Calculated properties

PBE0 gives Mg$_{3}$S$_{2}$Te in P$\bar{3}$m1, #164 a calculated min. direct gap of 2.460 eV.

In the lab, HfGeSe (P4/nmm) shows a volume of 18.61 Å³/atom (diffraction). DFT-r2SCAN predicts that HfGeSe in P4/nmm, #129 has a V/N of 18.7 Å3/atom.

DFT-r2SCAN predicts that NaBrF2 in R-3m (-3.6% biaxial strain in the (0001) plane) has a threshold energy for strong absorption (10 per micrometer) of 5.372 eV, a R(589 nm) of 6.768 %, a refractive index n (λ = 589 nm) of 1.703 and an imaginary refractive index (589 nm) of 0.001.

HSE06+D3(BJ) predicts that C5H5N3O in P-1 (at 6 GPa) has a frequency of the lowest Γ-point optical mode (negative values denote imaginary frequencies) of 69.77 1/cm.

B1WC predicts that MgPbF$_{4}$ in Cmcm, #63 (in the BaMgF$_{4}$ lattice) has a calculated bandgap of 6.50 eV.

DFT-r2SCAN predicts that Hf3MoN3 in R3m has a unit-cell parameter a of 3.129 Å, a c-axis lattice parameter of 31.52 Å, a crystal density of 12.56 g/cc, a ⟨d$_{NN}$⟩ of 2.209 Å, a minimum first-shell distance around Hf of 2.192 Å and a maximum first-shell bond length around hafnium of 2.285 Å.

optB86b-vdW+SOC predicts that FeCu2Ga in Fm-3m (at 6 GPa) has a magnetic moment per atom of 0.67 μB/atom.

DFT-r2SCAN predicts that Ge$_{2}$Si$_{3}$ in Imma, #74 (-2% isotropic strain within the (010) plane) (remark: doubtful: the gap is so narrow that the bands may be inverted) has a directionally averaged hole effective mass (harmonic mean) of 0.175 mₑ.

DFT-PBEsol gives In$_{2}$B$_{2}$PSb$_{3}$ in P$\bar{4}$m2, #115 a stiffness matrix element C33 of 115.8 GPa, a stiffness matrix element C44 of 35.02 GPa, a Poisson's ratio ν$_{H}$ in the Hill approximation of 0.314, a calculated Vickers hardness (empirical relation) of 4.591 GPa, a polycrystalline longitudinal sound velocity of 4.414 km/s and a v$_{t}$ (polycrystal) of 2.299 km/s.

TASK predicts that BiMnAg in P4/nmm, #129 has a calculated bandgap of 0.00 eV.

DFT (LDA) predicts that AlGa$_{2}$B$_{2}$As$_{5}$ in Cm, #8 (remark: doubtful: it includes the strain energy of another functional's geometry) has an energy relative to the Cm ordering with 42% unlike pairs of -5.282 meV atom⁻¹.

DFT-PBEsol gives V11Mn in Immm an incompressibility of 206 GPa.

r2SCAN+D4 predicts that C$_{6}$Al$_{2}$Cl$_{10}$N$_{2}$S$_{4}$ in P$\bar{1}$, #2 (under uniaxial strain of -1% in the [001] direction) (remark: doubtful) has a m$_{e}$* of 2.11 mₑ.

In the lab, Pt2Ge (P-62m) shows a = 6.68, c = 3.53 Å (Fe2P type). DFT-r2SCAN predicts that Fe2P-type Pt2Ge in P-62m (remark: doubtful) has a c-axis lattice parameter of 3.552 Å.

DFT-HSE06 gives iron(III) sulfide in P2$_{1}$/m, #11 (remark: doubtful: it relaxed to a cell whose proportions differ from the given one's by over 8%) a maximum site-projected spin moment of 1.259 μ_B and a ΔE relative to C2/m of 97.01 meV atom⁻¹.

rVV10 predicts that CoCr$_{2}$Ge in P4/mmm, #123 has a V/N of 12.0 Å3/atom.

DFT-r2SCAN predicts that InCuMgTe$_{3}$ in Cm, #8 has a modulus of rigidity (Hill average) of 17.97 GPa, a Hill-averaged Young's modulus of 47.46 GPa, a Poisson's ratio ν$_{H}$ in the Hill approximation of 0.321, a polycrystalline longitudinal sound velocity of 3.639 km/s and a v$_{t}$ (polycrystal) of 1.869 km/s.

DFT-PBEsol gives Sc$_{4}$Te$_{3}$Se in Fm$\bar{3}$m, #225 a V/N of 23.4 Å3/atom.

DFT-PBEsol predicts that AgAuLa in I4mm, #107 has a crystal density of 10.71 g/cc, a ⟨d$_{NN}$⟩ of 3.034 Å, a unit-cell parameter a of 3.813 Å, a c-axis lattice parameter of 9.464 Å and a mean La-site bond distance (CN = 10) of 3.145 Å.

SevenNet-l3i5 (machine-learned potential) predicts that AlAg$_{2}$H$_{5}$ in P4/mmm, #123 has a V/N of 10.6 Å3/atom.

DFT (LDA) predicts that VMo$_{2}$Si$_{2}$ in P4/mbm, #127 (in the Ti$_{2}$VSi$_{2}$ lattice) has a calculated bandgap of 0.00 eV.

PET-OMat-S (machine-learned potential) gives Ti5Mo in Amm2 a ΔH$_{f}$ of 0.02 eV per atom.

DFT-PBEsol gives ZrRuSr$_{2}$O$_{6}$ in P4/mmm, #123 a crystal density of 5.892 g/cc, a ⟨d$_{NN}$⟩ of 2.152 Å, a unit-cell parameter a of 4.027 Å, a c-axis lattice parameter of 8.056 Å and a mean Zr-site bond distance (CN = 6) of 2.032 Å.

DFT (LDA) gives beta-InSe in P63/mmc (+2% uniaxial strain along [0001]) a frequency of the lowest Γ-point optical mode (negative values denote imaginary frequencies) of 20.07 1/cm.

r2SCAN+D3(BJ) gives C12H16CdN2Se8 in C2/m a V/N of 15.0 Å3/atom.

HISS+SOC gives Li$_{2}$Au$_{2}$La in I4/mmm, #139 (-1.6% isotropic strain within the (001) plane) a V/N of 21.1 Å3/atom.

vdW-DF3-opt2 predicts that Ba$_{2}$SeH$_{2}$ in I4/mmm, #139 (remark: doubtful: it includes the strain energy of another functional's geometry) has a ΔH$_{f}$ of -1.18 eV per atom.

DFT-PBEsol predicts that Gd$_{6}$GeTe$_{3}$Se$_{2}$ in C2/m, #12 (remark: not the ground state) has a density of states within about 0.4 eV of the Fermi energy of 2.283 states/eV per atom, a spin polarization P close to the Fermi level of -82.89 %, a modulus of rigidity (Hill average) of 39.31 GPa, a Hill-averaged Young's modulus of 98.28 GPa, a maximum site-projected spin moment of 6.869 μ_B and a Poisson's ratio ν$_{H}$ in the Hill approximation of 0.250.

optB88-vdW gives TiBi in Pm-3m (remark: doubtful: it includes the strain energy of another functional's geometry) a ΔH$_{f}$ of 0.09 eV per atom.

DFT-PBEsol gives Li2ReS3 in R-3c a crystal density of 5.720 g/cc, a ⟨d$_{NN}$⟩ of 2.411 Å, a unit-cell parameter a of 5.998 Å, a c-axis lattice parameter of 16.56 Å and a mean S-site bond distance (CN = 6) of 2.432 Å.

DFT (LDA) predicts that Sn$_{3}$Au$_{3}$CuIn$_{2}$ in P3m1, #156 (remark: doubtful) has a density of states within about 0.2 eV of the Fermi energy of 0.307 states/eV per atom.

DFT-PBEsol predicts that Mg$_{7}$Se$_{5}$Te$_{2}$ in R3m, #160 has a ΔH$_{f}$ of -1.08 eV per atom.